First-principles data

When LaIr₂Ga₃ [Cmcm] is calculated with DFT-r2SCAN, the theoretical band gap is 0.0 eV.
We ran r2SCAN+rVV10 on Ca₅Bi₂I₄ [P2/m] and found that its volume is 37 Å³ per atom.
We ran HSEsol on LiGdMg₁₄Se₁₆ [I4/mmm] and found that its density is 4.47 g/cm³ and its energy above competing phases is 13 meV/atom.
When Li₂CoO₃ [C2/m] is calculated with r2SCAN+U, the volume is 8 Å³ per atom.
We ran r2SCAN+D4 on Fr₅SbTe₄ [P1] and found that its formation energy is -0.9 eV per atom.
We ran DFT-r2SCAN on Tm2Re3Si4 [P21/c] and found that its density is 11.81 g/cm³, its energy above competing phases is -9 meV/atom and its states at Fermi level is 0.40 per eV per atom.
When the Gd₃ZrO₅N(010) surface [Cmc2₁] is calculated with DFT-r2SCAN, the surface energy is 1.2 J/m².
We ran DFT-r2SCAN on CrMn [Pm3̄m] and found that its bulk modulus is 84 GPa.
We ran the study of a defect in HSE06 (with r2SCAN's lattice and size correction) on Mg-site Ga (Ga_Mg) in MgScReN₄ [Cmcm] and found that its defect's deepest level by HSE06, from the nearer band edge is 0.33 eV and its Ga's donor level below the conduction-band bottom, by HSE06 is 0.33 eV.
When LiTi₂Ta₆Nb₁₀C₁₅S₆ [P3̄1m] is calculated with DFT-r2SCAN, the volume is 13 Å³ per atom.
We ran vdW-DF-cx on Sc2ON2H2 [P-3m1] and found that its magnetic moment is 0.0 μB per atom.
When SrLaO(OH)Se [R3̄m] is calculated with optB86b-vdW, the magnetic moment is 0.0 μB per atom.
We ran r2SCAN+rVV10 on Cs₂PdAu₂ [Cmcm] and found that its density is 7.84 g/cm³, its energy above competing phases is 79 meV/atom, its cohesive energy is 2.91 eV/atom and its states at Fermi level is 0.35 per eV per atom.
When the LiSc₃S₄(011̄5) surface [R3̄m] is calculated with DFT-r2SCAN, the work function is 3.2 eV.
We ran DFT (LDA) on Zr₂IrAu₂In [Amm2] and found that its magnetic moment is 0.0 μB per atom.
When the Ag₈PbMg₂₅In₆Te₄₀(100) surface [P4̄] is calculated with r2SCAN+rVV10 (remark: perhaps lowered by a distortion), the surface energy is 0.5 J/m².
We ran DFT-r2SCAN on interstitial H (Hᵢ) in TaSiAs [Pnma] and found that its change of the cell's net moment with one H atom added is 0.00 μB.
We ran r2SCAN+rVV10 on AgAu₂TaTe₄ [P4̄2m] and found that its density is 8.10 g/cm³, its energy above competing phases is 15 meV/atom and its cohesive energy is 3.84 eV/atom.
When the o-Zr₃N₄(100) surface is calculated with the study of adsorption in HSE06 (starting from r2SCAN's structures), the adsorption energy of CO by HSE06 is -1.67 eV.
We ran r2SCAN+rVV10 on Na₂Zn₁₁S₁₂ [P3̄m1] and found that its magnetic moment is 0.0 μB per atom.
When Sc7VPd40Sn8 [I4/mmm] is calculated with DFT-r2SCAN, the volume is 17 Å³ per atom.
When SrIn2S4 [Cccm] is calculated with DFT-r2SCAN, the volume is 26 Å³ per atom. In the lab, SrIn2S4 (Fddd) shows a volume of 25.66 Å³/atom (diffraction).
We ran r2SCAN+U on MnHf3Se7 [P-3] and found that its volume is 25 Å³ per atom.
When MgAl₂O₄ [R3m] is calculated with DFT-HSE06, the formation energy is -3.1 eV per atom. Measurements on MgAl2O4 (spinel, Fd-3m) find a formation enthalpy of -2300.3 kJ/mol (298 K, assessed for consistency with phase equilibria).
When Na₂ZnSiTe₄ [I4̄] is calculated with r2SCAN+rVV10, the magnetic moment is 0.0 μB per atom.
When Ti₇W₂C₆Sb₂ [C2/m] is calculated with DFT-PBEsol, the volume is 13 Å³ per atom.
We ran DFT-HSE06 on Zn₃TeS₂ [Cc] and found that its volume is 23 Å³ per atom.
We ran optB86b-vdW on InSbSe [P3m1] and found that its volume is 31 Å³ per atom.
When a single oxygen impurity atom in Ta₄WC₄ [Pnma] is calculated with DFT-r2SCAN, the heat of solution of O on C's site is -2.57 eV, the heat of solution of O on C's site at saturation is 1.35 eV and the change of volume by one atom of O on C's site is 1.6 Å³.
When In₃RhO₆ [Ia3̄] is calculated with DFT-HSE06, the theoretical least direct gap is 2.49 eV and the theoretical band gap with spin-orbit coupling is 2.27 eV.
When the Y₂AlGe(101̄) surface [P2₁/m] is calculated with DFT-r2SCAN, the work function is 2.6 eV.
When Sr₃Al₁₀Si₂ [C2/m] is calculated with DFT-r2SCAN, the formation energy is -0.3 eV per atom.